DFT results

Crystal, Space group, System, Method, Result, experimental value
wurtzite-derived Zn2PN3, -, -, HSE06+D3, calculated band gap 4.35 eV, "band gap = 4.2 eV (powder, N K-edge X-ray emission and absorption spectroscopy)"
otavite (CdCO3), R-3c, -, r2SCAN+rVV10, elastic constant C33 109 GPa; elastic constant C44 38.3 GPa; elastic constant C66 47.4 GPa, -
α-Cd3P2, P42/nmc, -, r2SCAN+D3, formation energy -0.13 eV per atom, "formation enthalpy = -120 kJ/mol (298 K, thermochemical tables)"
Sn2RbBr5, I4/mcm, -, r2SCANh, formation energy -1.17 eV per atom, -
lacunar spinel Mo4GaS8, F-43m, -, HSE06+D3, calculated band gap 0.91 eV, -
BiNbO4, Pnna, -, r2SCAN+rVV10, volume 13.8 Å³ per atom, volume = 13.83 Å³/atom (diffraction)
fcc Ir, Fm-3m, -, LDA, lattice constant a 3.811 Å, "a = 3.839 Å (fcc, synthetic)"
PbTl4Te3, I4/mcm, -, PBE0, calculated band gap 0.95 eV, "band gap = 0.19 eV (tetragonal, single crystal, ellipsometry / UV-vis diffuse reflectance)"
tausonite (TiSrO3), -, -, vdW-DF-cx, isotropic shear modulus 119 GPa; isotropic Young's modulus 293 GPa; isotropic Poisson's ratio 0.234; elastic constant C11 347 GPa; elastic constant C12 102 GPa; elastic constant C13 102 GPa, "shear modulus = 112.8 GPa (pulse-echo ultrasonics at ambient conditions), Young's modulus = 285 GPa, Poisson's ratio = 0.237, C11 = 315.6 GPa (cubic, single crystal, 298 K), C12 = 102 GPa (cubic perovskite, single crystal, 300 K, resonant ultrasound spectroscopy)"
wurtz-kesterite SnZnLi2Se4, -, -, vdW-DF-cx, lattice constant a 6.727 Å; lattice constant b 7.054 Å; lattice constant c 10.720 Å; cell angle β 128.84 degrees, "a = 6.685, b = 7.03 Å (single crystal, 296 K, single-crystal X-ray diffraction, on the paper's own axes)"
MgSrF4, P21, r²SCAN-relaxed geometry, r2SCAN0, calculated band gap 10.34 eV, -
GaBr3, P21/c, -, HSE06, formation energy -0.95 eV per atom, "GaBr3 (phase not stated): formation enthalpy = -92.4 kcal/mol, or -1 eV/atom (298 K)"
β-FeSe, P4/nmm, -, MS2, volume 21.5 Å³ per atom, "volume = 19.68 Å³/atom (293 K, diffraction)"
BaSi2O5, Pnma, -, r2SCAN+D4, volume 14.9 Å³ per atom, volume = 15.05 Å³/atom (diffraction)
K3Ta2AsSe11, Cc, on the r2SCAN+rVV10 structure, B3LYP, calculated band gap 2.37 eV, -
cubic GaAs, -, -, revPBE, elastic constant C33 94.2 GPa; elastic constant C44 49.4 GPa; elastic constant C66 49.4 GPa, C44 = 59 GPa (zincblende)
γ′-Fe4N, Pm-3m, -, BEEF-vdW, volume 11.1 Å³ per atom, Fe4N (P-43m): volume = 10.89 Å³/atom (diffraction)
FeB-type HfSi, -, -, PBE, lattice constant a 6.905 Å; lattice constant b 3.793 Å; lattice constant c 5.250 Å, "a = 6.889, b = 3.772, c = 5.223 Å (diffraction, on the paper's own axes)"
LiCrGe2O6, P21/c, -, PBEsol, elastic constant C33 163 GPa; elastic constant C44 55.7 GPa; elastic constant C66 61.6 GPa, -
H3PO4, P21/c, -, HSE06+D3, volume 9.8 Å³ per atom, volume = 10.14 Å³/atom (diffraction)
Sc5Ge3, P63/mcm, -, r2SCAN0, volume 20.0 Å³ per atom, -
ZB InAs, -, -, r2SCAN+D3, formation energy -0.37 eV per atom, formation enthalpy = -58.601 kJ/mol (298 K)
Ir2Lu, Fd-3m, -, PBE, formation energy -0.79 eV per atom, -
chalcopyrite GaAgSe2, -, -, rVV10, isotropic shear modulus 14.7 GPa; isotropic Young's modulus 40.3 GPa; isotropic Poisson's ratio 0.367; elastic constant C11 66.2 GPa; elastic constant C12 43.7 GPa; elastic constant C13 44.0 GPa, "C11 = 80.1 GPa (inelastic neutron scattering), C12 = 51.6 GPa (inelastic neutron scattering), C13 = 52.6 GPa (inelastic neutron scattering)"